Computed values

compound  space group  measured  method  volume [Å³ per atom]
ScCd3  Pm-3m  ScCd3 (P63/mmc): volume 21.05 Å³/atom (diffraction)  r²SCAN  21.4
Cs3Au3Bi2  R-3m  -  PBE  40.5
BaPt3Zn5  Cmcm  -  r²SCAN+rVV10  18.7
YbHf2O4S  Cmcm  -  r²SCAN  13.7
NaMgAlF6  R3  -  r²SCAN  11.5
Na2PaF7  C2/c  -  r²SCAN+rVV10  13.0
ZrSiSb  I4/mmm  -  r²SCAN  20.4
Cs3LaV2O8  P-3m1  -  r²SCAN+rVV10  19.7
CsW4O12  F-43m  -  PBEsol  16.0
KBeAs  P-6m2  -  r²SCAN  22.6
Th4IrAs3  P4/nmm  -  r²SCAN  26.8
LiV2F6  P42/mnm  -  r²SCANh  11.1